{"formula": "trigonal ordered Mg0.25Zn0.75O", "sg": "P3m1, trigonal", "case": "+1.6% equibiaxial strain in (0001)", "xc": "GW (G0W0 from PBEsol)", "calculated Eg (direct) [eV]": 2.528, "expt.": "Mg0.25Zn0.75O (alloy, P63mc): band gap 3.83 eV (film, optical absorption)"}
{"formula": "InGaP2", "sg": "P3m1", "xc": "GW (G0W0 from PBE)", "calculated Eg (direct) [eV]": 1.266, "expt.": "Ga0.5In0.5P (alloy, F-43m): band gap 1.92 eV (298 K, totally disordered alloy, near 1:1 Ga:In)"}
{"formula": "trigonal ordered CdSe0.25Te0.75", "sg": "P3m1, trigonal", "case": "+1% equibiaxial strain in (0001)", "xc": "PBE", "calculated Eg (direct) [eV]": 0.334}
{"formula": "Ga2AlAs3", "sg": "P3m1", "case": "-1.5% biaxial strain in the (0001) plane", "xc": "PBE0", "calculated Eg (direct) [eV]": 2.263}
{"formula": "tetragonal ordered In0.25Ga0.75N", "sg": "P-4m2, tetragonal", "case": "+2.4% equibiaxial strain in (001), other strain components zero", "xc": "PBEsol", "calculated Eg (direct) [eV]": 0.666, "expt.": "In0.25Ga0.75N (alloy, P63mc): band gap 2.55 eV (film, 105 nm, 295 K, optical transmission)"}
{"formula": "monoclinic lanthanum yttrium copper oxide LaYCu2O4", "sg": "C2/m, monoclinic", "xc": "PBE", "calculated Eg (direct) [eV]": 2.645}
{"formula": "rhombohedral rubidium hexafluoroantimonate", "sg": "R-3, rhombohedral", "case": "+1.2% equibiaxial strain in (10-10)", "xc": "PBE0@PBE", "calculated Eg (direct) [eV]": 8.256}
{"formula": "tetragonal magnesium germanium phosphide", "sg": "I-42d, tetragonal", "xc": "HSE06@PBE", "calculated Eg (direct) [eV]": 2.148, "expt.": "MgGeP2 (sphalerite, F-43m): band gap 2.0 eV"}
{"formula": "orthorhombic silver mercury gallium sulfide AgHg2GaS4", "sg": "Pmn2_1, orthorhombic", "xc": "B3LYP", "calculated Eg (direct) [eV]": 1.578}
{"formula": "Pb2STe", "sg": "C2/m", "xc": "HSE06@PBE", "calculated Eg (direct) [eV]": 1.646}
{"formula": "ZrSi2O6", "sg": "C222", "case": "+1.2% biaxial strain in the (001) plane", "xc": "LDA", "calculated Eg (direct) [eV]": 5.095}
{"formula": "tetragonal KLaBiTaO6", "sg": "P4mm, tetragonal", "xc": "AM05", "calculated Eg (direct) [eV]": 1.713}
{"formula": "HfZrSn2O8", "sg": "I-4", "xc": "PBEsol", "calculated Eg (direct) [eV]": 3.143}
{"formula": "1T-zirconium diselenide", "sg": "P-3m1, trigonal", "xc": "LAK", "calculated Eg (direct) [eV]": 1.442, "expt.": "smallest direct gap 1.61 eV"}
{"formula": "trigonal lead zinc sulfide Pb2ZnS3", "sg": "P3m1, trigonal", "xc": "GW (G0W0 from LDA)", "calculated Eg (direct) [eV]": 2.373}
{"formula": "cubic NaBaTiBiO6", "sg": "F-43m, cubic", "case": "under 12 GPa pressure", "xc": "r²SCAN", "calculated Eg (direct) [eV]": 1.844}
{"formula": "brookite titania", "sg": "Pbca, orthorhombic", "case": "sheared by +1.8% between the [010] and [001] axes", "xc": "r²SCAN", "calculated Eg (direct) [eV]": 2.690, "expt.": "unstrained TiO2 (brookite, Pbca): band gap 3.2 eV"}
{"formula": "cubic potassium hexabromoselenate", "sg": "Fm-3m, cubic", "xc": "PBE0", "calculated Eg (direct) [eV]": 3.437}
{"formula": "tetragonal yttrium scandium gallium nitride YSc3GaN5", "sg": "I4mm, tetragonal", "xc": "AM05", "remark": "doubtful: the gap is so narrow that the bands may be crossed or inverted", "calculated Eg (direct) [eV]": 0.065}
{"formula": "trigonal ordered Hg0.5Zn0.5S", "sg": "P3m1, trigonal", "case": "-1% equibiaxial strain in (10-10)", "xc": "TASK", "calculated Eg (direct) [eV]": 1.699}
{"formula": "rhombohedral CdPbSSe", "sg": "R3m, rhombohedral", "case": "+1.6% equibiaxial strain in (0001)", "xc": "HSE06", "calculated Eg (direct) [eV]": 1.324}
{"formula": "tetragonal NaCa2LaTi4O12", "sg": "P-42m, tetragonal", "case": "-0.8% equibiaxial strain in (100)", "xc": "r²SCAN", "calculated Eg (direct) [eV]": 2.281}
{"formula": "ordered Zn0.5Hg0.5Br2", "case": "2D sheet, biaxially strained in plane by +1.2%", "xc": "SCAN", "calculated Eg (direct) [eV]": 2.319}
{"formula": "Pb2SbVO6", "sg": "Amm2", "case": "+2.25% biaxial strain in the (100) plane", "xc": "AM05", "calculated Eg (direct) [eV]": 1.740}